Calculated properties

* tetragonal UAgCs₂Br₆ (space group #87): r2SCAN+rVV10 B0 24 GPa
* bismuthinite (Bi₂S₃): r2SCAN V/N 26.1 Å3/atom; vs observed: volume = 24.91 Å³/atom (diffraction)
* orthorhombic Hg₂PtPd (space group #63): r2SCAN theoretical density 15.89 g/cm³, energy above the convex hull of competing phases 81 meV per atom, crystal binding energy relative to isolated atoms 2.76 eV atom⁻¹, DOS at EF 0.41 per eV per atom
* monoclinic K₉BaOC₄N₈F (space group #3): r2SCAN self-trapping energy for holes 0.77 eV, position of the hole polaron level relative to the valence band edge 1.78 eV
* triclinic Na₄P₂Se₆ (space group #2): r2SCAN+rVV10 B0 14 GPa
* Si2BP (space group I-42d), (111) surface: r2SCAN (remark: may be polar) surface energy γ 1.86 J/m²
* orthorhombic Pd₆Ba₂Si (space group #71): r2SCAN formation energy from the elements -0.60 eV atom⁻¹
* Sc4Si3 (space group I-43d), (411) surface: r2SCAN surface energy γ 1.60 J/m²
* tetragonal Al₅Zn₃Be₂As₅Te₅ (space group #81): r2SCAN magnetic moment 0.00 μ_B/atom
* rhombohedral Hg₂Zr₆C₅ (space group #166): r2SCAN formation energy from the elements -0.86 eV atom⁻¹
* Ca6TiO8 (space group Fm-3m), (211) surface: r2SCAN (remark: on (211), C next to Ca, H to Ca and O) r2SCAN activation energy for CH₄ dissociation from the gas phase 0.05 eV, dissociation barrier of adsorbed CH₄ (r2SCAN) 0.32 eV, r2SCAN transition-state energy for CH₄ dissociation 0.05 eV
* Ta3V3C (space group Fd-3m): r2SCAN V/N 14.2 Å3/atom